First-principles data

## SrLi$_{2}$SiO$_{4}$ (No. 152)
r2SCAN results
density ρ: 3.56 g/cm3
energy above the convex hull of competing phases: -20 meV atom⁻¹
E$_{coh}$ per atom: 5.52 eV/atom

## LaMoO3 (R-3c)
r2SCAN results
calculated minimum direct band gap: 1.52 eV

## AuLiCl$_{2}$ (No. 132)
r2SCAN results
ΔE$_{f}$: -1.11 eV/atom

## Sr2ZnMoO6 (I4/m)
r²SCANh results
magnetic moment: 0.00 μB/atom

## Cs2PbBrF6 (C2/m)
r²SCAN+rVV10 results
volume: 23.0 Å³/atom

## Eu$_{7}$O$_{9}$H$_{4}$ (No. 166)
PBE results
maximum local magnetic moment: 6.65 μB
magnetic polarization J: 1.98 T
magnitude of the spin polarisation P at the Fermi energy: 92 %
energetic preference for ferromagnetism over the lowest-lying alternative ordering: 0.0 meV per magnetic atom

## C3HN2Br2 (P-1), no spin
r²SCAN+D4 results
calculated minimum direct band gap: 1.84 eV

## BiPtMn (No. 216)
r2SCAN results
density ρ: 11.71 g/cm3
energy above the convex hull of competing phases: 114 meV atom⁻¹
E$_{coh}$ per atom: 4.12 eV/atom
total density of states (TDOS) at E$_{F}$: 0.30 per eV per atom

## B11 TiAu (P4/nmm)
r2SCAN results
bulk modulus B: 156 GPa

## Hg$_{3}$Tl$_{2}$S$_{4}$ (No. 5)
HSE06 results
calculated electronic band gap: 2.34 eV
experiment: Hg3Tl2S4 (C2/c): optical gap 2.05 eV (at an unstated temperature)

## S$_{4}$I (No. 15)
r²SCAN+D4 results
calculated minimum direct band gap: 1.92 eV

## Rh$_{2}$Mn$_{4}$Sr$_{3}$As$_{6}$ (No. 139)
r2SCAN results
maximum local magnetic moment: 3.88 μB
magnetic polarization J: 0.00 T
magnitude of the spin polarisation P at the Fermi energy: 0.0 %
energetic preference for ferromagnetism over the lowest-lying alternative ordering: -422 meV per magnetic atom

## PbCdCa (No. 186)
PBE results
ΔE$_{f}$: -0.40 eV/atom

## La2NiAs2 (Ibam)
PBE results
calculated electronic band gap: 0.00 eV

## MgO$_{4}$ (No. 94)
r2SCAN results
ΔE$_{f}$: -0.84 eV/atom

## Pd$_{4}$Ho$_{3}$Ge$_{4}$ (No. 71)
r2SCAN results
remark: 4f moments left out
magnetic moment: 0.00 μB/atom